Calculated properties

Compound & Space group & System & measured & Method & Remark & Result \\
\hline
Na$_{2}$Cd$_{3}$S$_{4}$ & P$\bar{4}$3m, no. 215 & - & - & PBEsol & - & lattice constant a 6.052 Å; density 3.832 g/cm3; average nearest-neighbour interatomic distance 2.588 Å; mean S–neighbor distance (5 nearest neighbors) 2.609 Å \\
niobium phosphide & I4$_{1}$md, no. 109 & - & a = 3.334, c = 11.378 Å (β, NbAs type) & r2SCAN & - & lattice constant a 3.339 Å; c-axis length 11.46 Å \\
olivine lithium manganese arsenate & - & - & - & PBE & not the ground state & largest on-site spin moment 4.137 μB \\
monoclinic zirconia(010) & - & 10.4 Å slab & bulk ZrO2 (monoclinic, P21/c): smallest direct gap = 5.3 eV (electron energy loss spectroscopy) & LDA & - & calculated direct band gap 2.050 eV \\
HfZrSe$_{2}$Te$_{2}$ & P3m1, no. 156 & - & - & r2SCAN+D3(BJ)-ATM & - & E$_{form}$ -1.3 eV/atom \\
In$_{2}$Al$_{2}$N$_{3}$As & Cm, no. 8 & - & - & PET-MAD-S 1.6+D3(BJ) (machine-learned potential) & - & atomic volume 15 Å3/atom \\
InGaO3 & R3c & - & - & BLYP & doubtful: it includes the strain energy of another functional's geometry & E$_{form}$ -1.6 eV/atom \\
La$_{5}$Pb$_{3}$ & P6$_{3}$/mcm, no. 193 & Sb$_{Pb}$ center, substitution level 1/12 & - & r2SCAN & - & lattice constant a 9.594 Å; c-axis length 7.085 Å; avg. dopant–NN distance (11 neighbors) 3.603 Å; change in cell volume per atom -0.621 % \\
FeCoNi & - & (010)-oriented slab, thickness ≈ 9 Å, indices referred to the ordered cell & - & PBE & - & work function φ 4.6 eV \\
RbF & Fm-3m & (001) surface, 8.2 Å film & - & HSE06@PBE & - & E$_{vac}$ − E$_{CBM}$ 0.7 eV \\
Li$_{2}$Pt$_{3}$B(001) & P4$_{3}$32, no. 212 & 5.1 Å slab & - & r2SCAN+rVV10 & - & work function φ 4.4 eV \\
Hg4Se3S & P-43m & - & - & RPBE+D3 & - & atomic volume 29 Å3/atom \\
Na$_{6}$AuAgO$_{4}$ & Cmmm, no. 65 & - & - & r2SCAN & - & E$_{form}$ -1.2 eV/atom \\
zinc thiogallate & - & free-standing 2D crystal & - & PBEsol & - & lattice constant a 3.655 Å; out-of-plane distance between the outermost atoms 8.967 Å \\
Sc2AlBiO6 & R3 & - & - & SCAN & - & calculated E$_{gap}$ 3.2 eV \\
BaLiTeF(100) & P4/nmm, no. 129 & 6.7 Å slab & - & PBE0@PBE & - & E$_{vac}$ − E$_{VBM}$ 4.8 eV \\